{"formula": "BaW2S6", "sg": "C2/m", "xc": "DFT (r2SCAN)", "V/N [Å³ per atom]": 25.3}
{"formula": "RbNaLi2Se2", "sg": "P4mm", "xc": "DFT (PBEsol)", "single-crystal elastic constant C33 [GPa]": 25.17, "single-crystal elastic constant C44 [GPa]": 8.12, "isotropic Poisson ratio (VRH)": 0.264, "polycrystalline longitudinal elastic wave velocity vl [km/s]": 3.410, "transverse sound velocity vt of the polycrystalline aggregate [km/s]": 1.932, "Debye characteristic temperature from elastic data [K]": 221.2}
{"formula": "ZnAl2GeO6", "sg": "R3", "case": "on the lattice of ZnAl2SnO6", "xc": "hybrid DFT (HSE06)", "calculated direct band gap [eV]": 4.985}
{"formula": "V5Al", "sg": "P4/mmm, #123", "xc": "LAK", "remark": "doubtful: it includes the strain energy of another functional's geometry", "formation energy from the elements [eV/atom]": -0.11}
{"formula": "Ag3AuTeSe", "sg": "Cm", "xc": "r2SCAN+D3(BJ)", "harmonic mean of the directional hole effective masses [m0]": 0.339, "highest Γ-point phonon frequency of the simulation cell [1/cm]": 221.2}
{"formula": "Cd5SeTe4", "sg": "R3m", "xc": "r2SCAN0", "V/N [Å³ per atom]": 33.5}
{"formula": "thallium trichlorostannate", "sg": "R-3, #148", "xc": "rVV10", "remark": "without LO-TO splitting", "highest Γ-point phonon frequency [1/cm]": 224}
{"formula": "Re2MoS5Te", "sg": "Cm", "xc": "rVV10", "near-Fermi-level density of states (DOS, window half-width ≈ 0.4 eV) [states/eV per atom]": 0.527, "highest Γ-point phonon frequency of the simulation cell [1/cm]": 376.5}
{"formula": "indium(II) telluride", "sg": "R3m, #160", "case": "-3% isotropic strain within the (0001) plane", "xc": "HSE06+D3(BJ)", "calculated direct band gap [eV]": 1.628, "energy difference ΔE with respect to the unstrained lattice [meV atom⁻¹]": 13.87, "mean in-plane stress σ∥ (positive = tensile) [GPa]": -2.337, "observed": "unstrained InTe (tetragonal TlSe-type, I4/mcm): band gap = 0.4 eV (77 K, scanning tunnelling spectroscopy)"}
{"formula": "MgGaScSe2Te2", "sg": "C2, #5", "case": "lattice parameters set to MgGaAlSe2Te2 values", "xc": "DFT (r2SCAN)", "avg. NN distance rNN [Å]": 2.523, "average distance from the Sc site to its 4 nearest neighbors [Å]": 2.661}
{"formula": "Ag2HgGeS2Se2", "sg": "Fmm2, #42", "xc": "DFT (PBEsol)", "incompressibility [GPa]": 60}
{"formula": "Al6P3AsSb2", "sg": "P3m1", "xc": "revTPSS", "V/N [Å³ per atom]": 23.7}
{"formula": "NbNi3", "sg": "Pmmn, #59", "case": "-1% strain applied along the [010] axis", "xc": "PET-OMAD-S (machine-learned potential)", "remark": "without LO-TO splitting", "highest Γ-point phonon frequency [1/cm]": 268}
{"formula": "W2Mo", "sg": "Cmmm, #65", "xc": "DFT (r2SCAN)", "V/N [Å³ per atom]": 15.8}
{"formula": "Ba2MnTeO6", "sg": "Fm-3m, #225", "case": "-1.5% isotropic strain within the (001) plane", "xc": "DFT (r2SCAN)", "remark": "not the ground state", "V/N [Å³ per atom]": 13.7, "observed": "unstrained Ba2MnTeO6 (Fm-3m): volume = 13.91 Å³/atom (diffraction)"}
{"formula": "Hg2Zn2Se3Te", "sg": "Cm", "case": "+2.4% biaxial strain in the (001) plane", "xc": "hybrid DFT (HSE06)", "calculated E_gap [eV]": 0.62}